As3 Ga6 P2 Sb1 [Cm, monoclinic], +3% uniaxial strain along [001]
functional: GFN1-xTB (tight binding)
average volume per atom: 25.7 Å³/atom

copper chromium tantalum sulfide Cu2Cr3TaS8 [R-3m, rhombohedral]
functional: SevenNet-0 (machine-learned potential)
remark: not the ground state
average volume per atom: 17.7 Å³/atom

Al2 Cu1 Ir2 Mn1 Zr2 [P-4m2, tetragonal]
functional: HSE06
average volume per atom: 15.2 Å³/atom

ZrNi2As2 [I4/mmm]
functional: LDA
average volume per atom: 14.5 Å³/atom

GeAsSe [Pnna], +2.25% biaxial strain in the (001) plane
functional: rev-vdW-DF2
average volume per atom: 26.2 Å³/atom
expt.: unstrained GeAsSe (Pnna): volume 24.94 Å³/atom (diffraction)

RuPt2AgCu4 intermetallic [R-3m, rhombohedral]
functional: PBEsol
average volume per atom: 13.2 Å³/atom

TiPdCuIn intermetallic [F-43m, cubic]
functional: PBEsol
average volume per atom: 15.4 Å³/atom

hexagonal tantalum disilicide
functional: CHGNet 0.3.0 (machine-learned potential)
average volume per atom: 14.7 Å³/atom
expt.: volume 14.47 Å³/atom (diffraction)

Al4 As3 In3 P4 [R3m, rhombohedral], at 4.5 GPa
functional: PET-MAD-S 1.6 (machine-learned potential)
average volume per atom: 22.4 Å³/atom

Sc5Ag4Cd intermetallic [P4/mmm, tetragonal]
functional: optB86b-vdW
average volume per atom: 20.0 Å³/atom

Hf3 Se1 Te2 [C2/m, monoclinic]
functional: r2SCAN+D3(BJ)
average volume per atom: 23.4 Å³/atom

B3 magnesium telluride
functional: PBEsol
average volume per atom: 33.3 Å³/atom
expt.: MgTe (P63mc): volume 32.42 Å³/atom (diffraction)

Al2 As1 Ga4 Sb5 [C2, monoclinic], +1% biaxial strain in the (001) plane
functional: HSE06
average volume per atom: 28.3 Å³/atom

Pt3Cu5 [Cmmm]
functional: PBEsol
average volume per atom: 12.8 Å³/atom

NbRuIrCu intermetallic [Pmmm, orthorhombic], +1.2% biaxial strain in the (001) plane
functional: r²SCAN
average volume per atom: 14.4 Å³/atom

Ti2Ag intermetallic [I4/mmm, tetragonal], -2.25% uniaxial strain along [001]
functional: HSE06
average volume per atom: 17.1 Å³/atom

indium thallium fluoride InTlF6 [R-3, rhombohedral]
functional: SevenNet-0 (machine-learned potential)
average volume per atom: 16.6 Å³/atom

AgInSe2 (silver indium diselenide) [P4_2/m, tetragonal], +0.5% uniaxial strain along [100]
functional: PBEsol
average volume per atom: 31.9 Å³/atom
expt.: unstrained AgInSe2 (I-42d): volume 27.00 Å³/atom (diffraction)

Ti3Mo2C2N3 [R3m], at 5 GPa
functional: CHGNet 0.3.0 (machine-learned potential)
average volume per atom: 9.9 Å³/atom

Ga4 In4 Se7 Te1 [P3m1, trigonal]
functional: r2SCAN+D3(BJ)
average volume per atom: 27.7 Å³/atom

Ba2 Ge1 Pt4 Sb3 [P-4m2, tetragonal], +0.8% biaxial strain in the (110) plane
functional: MACE-MPA-0 (machine-learned potential)
average volume per atom: 24.1 Å³/atom

gadolinium niobium selenide GdNbSe4 [C2/c, monoclinic]
functional: SevenNet-l3i5 (machine-learned potential)
average volume per atom: 25.6 Å³/atom

HfMoNb [P3m1]
functional: PET-OMAD-S (machine-learned potential)
average volume per atom: 17.7 Å³/atom

zirconium phosphide Zr3P4 [I-43d, cubic]
functional: SCAN
average volume per atom: 17.4 Å³/atom

Pt5Ag intermetallic [Cmmm, orthorhombic]
functional: EAM (force field)
average volume per atom: 15.1 Å³/atom

USn intermetallic [Pm-3m, cubic]
functional: PBEsol
average volume per atom: 24.9 Å³/atom

LiO2 (lithium superoxide) [Fm-3m, cubic]
functional: LDA
average volume per atom: 7.5 Å³/atom
expt.: volume 8.59 Å³/atom (diffraction)

Cu2 S2 Se1 Si1 [Imm2, orthorhombic]
functional: PET-OMAD-S (machine-learned potential)
average volume per atom: 18.1 Å³/atom

Sr2Au10AlGa intermetallic [P-4m2, tetragonal], -2% uniaxial strain along [001]
functional: PET-OMat-S (machine-learned potential)
average volume per atom: 20.2 Å³/atom

TaCr5 [Cmmm]
functional: r²SCAN
average volume per atom: 12.4 Å³/atom

HfSe2 (hafnium(IV) selenide) [Pca2_1, orthorhombic]
functional: PET-OMat-S (machine-learned potential)
average volume per atom: 23.2 Å³/atom

β-brass (CuZn) [Pm-3m, cubic], +1.5% biaxial strain in the (111) plane
functional: PET-OMAD-S (machine-learned potential)
average volume per atom: 12.6 Å³/atom
expt.: unstrained CuZn (Pm-3m): volume 12.77 Å³/atom (diffraction)